Calculated properties

[PBE] ordered Mg0.5Zn0.5WO4 [P2], +2% biaxial strain in the (001) plane: mean atomic volume = 11.7 Å3/atom
[PBE] bismuth (Bi) [Fm-3m]: density of states at the Fermi level = 0.722 states/eV per atom, average Fermi velocity = 12.25 10⁵ m/s
[HSEsol] Mo3CrN4 [C2/m], at 10 GPa: maximum spin magnetic moment on a single atom = 2.165 μB
[SevenNet-0 (machine-learned potential)] ordered Sn0.4Si0.6 [Cm] (remark: without LO-TO splitting): highest phonon wavenumber at q = 0 (without LO–TO splitting) = 435 cm⁻¹
[r²SCAN] NbW2Ge3Si3 [I4mm]: heat of formation = -0.15 eV per atom
[LDA] MgGe2O3 [P4mm]: reciprocal of the direction-averaged inverse hole effective mass = 1.181 m₀
[PBE] B2 AuMn (remark: not the ground state): calculated density = 12.57 g/cm³, average nearest-neighbor distance = 2.786 Å, a-axis lattice constant = 3.217 Å, ⟨d⟩ from the Mn site to its 8 NNs = 2.786 Å; vs measured: a = 3.255 Å (β, CsCl type)
[rigid-ion Morse (force field)] SnGeO4, sheet (remark: without LO-TO splitting): highest phonon wavenumber at q = 0 (without LO–TO splitting) = 794 cm⁻¹
[PBE] Mn5Ga3B [P6_3/mcm]: a-axis lattice constant = 7.180 Å, lattice parameter c = 5.009 Å
[MACE-MPA-0 (machine-learned potential)] Mg2HfSnO6 [P4/mmm] (remark: without LO-TO splitting): highest phonon wavenumber at q = 0 (without LO–TO splitting) = 849 cm⁻¹
[PBE] MgZn5O6 [P3m1] (remark: doubtful: the differences between the cells may be largely numerical noise or rounding): reciprocal of the direction-averaged inverse hole effective mass = 0.593 m₀
[HSE06@PBE] 4H-silicon carbide, +3% biaxial strain in the (0001) plane, other dimensions held: computed E_g = 2.98 eV; vs measured: unstrained SiC (4H polytype, P63mc): band gap 3.26 eV
[r2SCAN+rVV10] MnFeCo3Pd3 [Pmmm], +4.5% shear strain between [100] and [001]: electronic density of states near the Fermi level (within about 0.2 eV) = 0.638 states/eV per atom, degree of spin polarisation around E_F = -57.36 %, maximum spin magnetic moment on a single atom = 3.508 μB
[GFN1-xTB (tight binding)] Al5P2As2Sb [I-4m2] (remark: without LO-TO splitting): highest phonon wavenumber at q = 0 (without LO–TO splitting) = 425 cm⁻¹
[PET-OMAD-S (machine-learned potential)] Si2N2O [Cmc21], +2.4% biaxial strain in the (010) plane: mean atomic volume = 12.4 Å3/atom; vs measured: unstrained Si2N2O (Cmc21): volume 11.76 Å³/atom (diffraction)
[PBE] FeI2, sheet, +1% biaxial strain in its plane (remark: not the ground state): average nearest-neighbor distance = 2.837 Å, vertical distance between the top and bottom atoms = 3.196 Å, minimum first-shell coordination distance d_min of Fe = 2.837 Å, d_max from Fe to its first coordination shell = 2.837 Å
[PBEsol] colquiriite LiCAF, +1.5% biaxial strain in the (0001) plane, other dimensions held: strain energy E_s = 1.643 meV/atom, average in-plane stress (σ_xx + σ_yy)/2 (tensile > 0) = 2.280 GPa
[SevenNet-l3i5 (machine-learned potential)] ordered Cs3OI0.5Cl0.5 [P-6m2]: heat of formation = -1.33 eV per atom
[PBEsol] VW3Ge2Si6 [Cm], +1% biaxial strain in the (100) plane: d_max from Ge to its first coordination shell = 2.715 Å, (100) out-of-plane strain = -0.387 %
[PBE] Na2LiSb3S6 [P2/m]: computed E_g = 0.00 eV
[r²SCAN] ordered As2Se0.5S0.5 [Pc], at 1 GPa: computed E_g = 0.00 eV
[PBE0@PBE] demicheleite-(Br) (bismuth sulfobromide): computed E_g = 3.21 eV; vs measured: band gap 1.88 eV (SbSI type)
[r²SCAN] K2BaMgP2O8 [P-3m1], -1.5% biaxial strain in the (0001) plane: a-axis lattice constant = 5.344 Å, lattice parameter c = 7.266 Å, calculated density = 3.972 g/cm³, average nearest-neighbor distance = 1.827 Å, minimum first-shell coordination distance d_min of Mg = 2.084 Å, d_max from Mg to its first coordination shell = 2.084 Å
[PBEsol] K2PdH4 [I4/mmm]: heat of formation = -0.31 eV per atom